DFT results

Crystal; Symmetry; Method; Mean atomic volume [Å^3/atom]; observed
Al2Ta3Ti3C4; #156; r2SCAN; 13; -
CuGaSe2; P63/mmc; PBEsol; 22; CuGaSe2 (I-42d): volume = 21.76 Å³/atom (293 K, diffraction)
germanium oxide (GeO2); #62; SevenNet-0 (machine-learned potential); 11; GeO2 (P42/mnm): volume = 9.22 Å³/atom (diffraction)
OsVLiGe; #216; PET-MAD-S 1.6 (machine-learned potential); 13; -
Zn2CuAl; #194; r2SCAN; 14; -
MgAg2GeS2Te2; #42; HSE06; 27; -
Pb3Ca2O8; #12; PBEsol; 15; -
Lu4SiGe3O14; #166; r2SCAN+D3(BJ); 10; -